Calculations on PbYCl$_{5}$ in No. 9 with r2SCAN+rVV10 yield a calculated density of 4.63 g/cc, an E$_{compound}$ − E$_{competing}$ phases of 12 meV atom⁻¹ and a cohesive energy of 4.16 eV per atom. Calculations on Mg$_{5}$Tl in No. 8 with r2SCAN yield a cell volume per atom of 23.5 Å³ per atom. With r2SCAN+U+rVV10, we obtain for ZnFeCl4 in R-3m, rhombohedral a cell volume per atom of 21.2 Å³ per atom. With r2SCAN+U, we obtain for CoScF6 in P-1 a calculated minimum direct band gap of 2.47 eV. With r2SCAN, we obtain for MnCoB$_{2}$ in No. 31 an enthalpy of formation of -0.34 eV per atom. With r2SCANh, we obtain for CuFeO$_{2}$ in No. 9 a highest magnetic moment on any atom of 3.64 μB, a magnetisation μ$_{0M}$ of 0.00 T and a ferromagnetic stabilization energy relative to the lowest competing magnetic order of -209 meV per magnetic atom. Measurements on CuFeO2 (delafosite, R-3m) find an ordered moment of 4.4 μB (for Fe). Measurements on CuFeO2 (delafossite, rhombohedral, R-3m) find a saturation moment per atom of 1.25 μB (powder, in a saturating field, 8 K, pulsed-field magnetization). With r2SCAN+rVV10, we obtain for UO2(OH)2 in P21/c (no spin) a calculated density of 5.75 g/cc and a cohesive energy of 5.46 eV per atom. Experimentally, UO2(OH)2 (β, Pbca) has a density of 5.67 g/cm³. Calculations on GaAlTe$_{2}$ in No. 8 with r2SCAN with spin-orbit coupling yield a r2SCAN spin splitting at the valence band maximum of 1 meV, a Rashba parameter at the VBM (r2SCAN) of 0.14 eV Å, a single-axis spin fraction at the valence band edge in r²SCAN of 89 %, a r2SCAN overall share of valence-band-edge spins along a single axis of 89 % and a r2SCAN spin splitting at the conduction band minimum of 10 meV. Calculations on MgTiTe$_{2}$ in No. 164 with PBEsol yield a cell volume per atom of 23.8 Å³ per atom. Calculations on RuCl2F2 in R-3, rhombohedral with PBE yield a calculated minimum direct band gap of 0.70 eV. Calculations on tetragonal CuFe$_{2}$O$_{4}$ with r2SCAN+U yield a cell volume per atom of 10.6 Å³ per atom. Calculations on Rb2AgNbS4 in Fddd with r2SCAN+rVV10 yield a calculated density of 3.59 g/cc, an E$_{compound}$ − E$_{competing}$ phases of -10 meV atom⁻¹ and a cohesive energy of 4.18 eV per atom.